DFT results

Formula; Space group; Case; expt.; Functional; Remark; Result
W2ZrPd4Ge2Si2; Immm; -; -; DFT-PBEsol; -; "theoretical density 10.77 g/cm³; nearest-neighbor distance averaged over all atoms 2.481 Å; length of lattice vector a 3.459 Å; b-axis lattice constant 7.447 Å; lattice parameter c 13.00 Å; mean distance d_avg of the 13 nearest atoms from the W site 2.850 Å"
VRu2Ga; P42/mmc; -; -; vdW-DF-cx; doubtful; electronic density of states near the Fermi level (within about 0.4 eV) 0.467 states/eV per atom
V2CrMn; P4/mmm; -; -; PET-OMat-S (machine-learned potential); -; lowest zone-centre optic mode frequency (negative when imaginary) 205.4 cm⁻¹
MgCdZn2S4; R3m; -0.75% biaxial strain in the (0001) plane; -; DFT-HSE06; -; computed E_gap 2.79 eV
MnRu3Ga4; P4/mmm; on the lattice of MnFe3Ga4; -; DFT-PBEsol; -; "electronic density of states near the Fermi level (within about 0.2 eV) 0.681 states/eV per atom; electron spin polarization in an energy window around EF -14.39 %; modulus of rigidity (Hill average) 134.5 GPa; modulus of elasticity (Hill average) 355.0 GPa; elastic stiffness c11 454.0 GPa; elastic stiffness c12 253.2 GPa"
C12H6S6; C2/c; on the lattice of C12H6Se6; -; vdW-DF3-opt1; -; computed E_gap 1.06 eV
stannite Cu2CdSnS4; I-42m; -1% uniaxial strain along [110]; -; SOGGA; -; cell volume per atom 20.4 A^3/atom
thiourea (CH4N2S); Pnma; -; volume = 11.27 Å³/atom (diffraction); PET-OMAD-S+D3(BJ) (machine-learned potential); -; cell volume per atom 10.2 A^3/atom
InSiO3; P-31m; -; -; TPSSh; -; computed E_gap 2.94 eV
Fe6InGaB; P-6; spins ferromagnetic; -; DFT-r2SCAN; -; computed E_gap 0.00 eV
MnNi2Pd2Cu3; P4mm; -; -; PBEsol+DMFT; -; "max. long-lived d moment (PM state) 3.675 μB; largest unscreened (instantaneous) d-shell local moment 3.806 μB"
MnPd9Au2; P4/mmm; -; -; DFT (LDA); -; "electronic density of states near the Fermi level (within about 0.4 eV) 1.151 states/eV per atom; electron spin polarization in an energy window around EF 10.52 %; largest local magnetic moment (spin contribution) 3.562 μB"
Sr2RuRhO6; R-3; -; -; HSEsol; -; largest local magnetic moment (spin contribution) 1.993 μB
Sc6Zr3SO2; C2/m; +4.5% shear strain between [001] and [010]; -; DFT-PBEsol; -; computed E_gap 0.00 eV
AgIn3As2Te2; P-4m2; -; -; PET-OMat-S (machine-learned potential); -; "modulus of rigidity (Hill average) 18.20 GPa; modulus of elasticity (Hill average) 47.63 GPa; elastic stiffness c11 68.82 GPa; elastic stiffness c12 21.76 GPa; elastic stiffness c13 33.62 GPa; elastic stiffness c33 57.21 GPa"
HfZr2Se6; P-31c; -1% biaxial strain in the (0001) plane; -; r2SCAN+D3(BJ); -; CBM effective mass 0.46 mₑ
CoPt2Ni5; I4/mmm; -0.75% uniaxial strain along [001]; -; DFT-PBEsol; -; computed E_gap 0.00 eV
Ta2PdS6; C2/m; +2% biaxial strain in the (100) plane; Ta2PdS6 (C2/m): band gap = 0.82 eV (nanostructure, 3 layers); rVV10; -; computed E_gap 0.00 eV
ordered Ga2CS0.5Te0.25Se0.25; Imm2; -; -; HISS; -; computed E_gap 0.00 eV
SnSeTe; C2/m; -1% biaxial strain in the (100) plane; -; DFT-HSE06; doubtful: the average over energy may be far from the value at the Fermi level itself, and can even change the other way; electronic density of states near the Fermi level (within about 0.2 eV) 0.274 states/eV per atom
Mn3Pt5; P2/m; -1% biaxial strain in the (001) plane; -; DFT-HSE06; -; total magnetic moment per atom 0.00 μB/atom
TlMgSbBr6; P312; -; -; DFT-PBEsol; -; "lowest zone-centre optic mode frequency (negative when imaginary) 19.79 cm⁻¹; mean electronic dielectric constant ε∞ 4.514; n∞ (orientational average) 2.124"
VNiGe; P-6m2; +1.5% shear strain between [0001] and [1-100]; -; PET-OMAD-S (machine-learned potential); -; "ΔE vs. the undeformed cell 0.748 meV per atom; τ 1.292 GPa"
Y3Cu3AlIn2; Amm2; Amm2 order with 33% unlike pairs; -; MACE-MPA-0 (machine-learned potential); -; cell volume per atom 20.7 A^3/atom
α-cristobalite SiO2; -; -; volume = 14.40 Å³/atom (338 K, diffraction); DFT-PBEsol; -; cell volume per atom 15.0 A^3/atom
C11b NbSi2; I4/mmm; +6.75% shear strain between [100] and [001]; -; r2SCAN+SOC; -; "electronic density of states near the Fermi level (within about 0.2 eV) 0.298 states/eV per atom; ⟨vF⟩ 7.101 10⁵ m/s"
Rh10HfGe5; Pm; -; -; DFT-r2SCAN; -; mean distance d_avg of the 6 nearest atoms from the Hf site 2.721 Å
UPtSn; P-62m; +0.5% uniaxial strain along [1-100]; -; PET-OMat-S (machine-learned potential); -; "ΔE vs. the undeformed cell 0.136 meV per atom; uniaxial stress (tension positive) 0.352 GPa"
Nb4CuTe8; F-43m; -; -; DFT (LDA); doubtful: it includes the strain energy of another functional's geometry; formation energy from the elements -0.35 eV per atom
Ga; Pa-3; -; Ga (Cmcm): volume = 18.63 Å³/atom (220 K, diffraction); DFT-r2SCAN; -; cell volume per atom 18.3 A^3/atom
GaSeS; Pmna; -; -; PET-MAD-S 1.6 (machine-learned potential); -; "modulus of rigidity (Hill average) 14.83 GPa; modulus of elasticity (Hill average) 38.12 GPa; isotropic Poisson ratio (VRH) 0.285; polycrystalline P-wave velocity 3.452 km s⁻¹; transverse acoustic velocity vT in polycrystalline form 1.891 km s⁻¹; Debye temperature from elastic constants 217.2 K"
Rb2Na3Br5; C2/m; -; -; PET-OMat-S+D3(BJ) (machine-learned potential); -; lowest zone-centre optic mode frequency (negative when imaginary) 42.07 cm⁻¹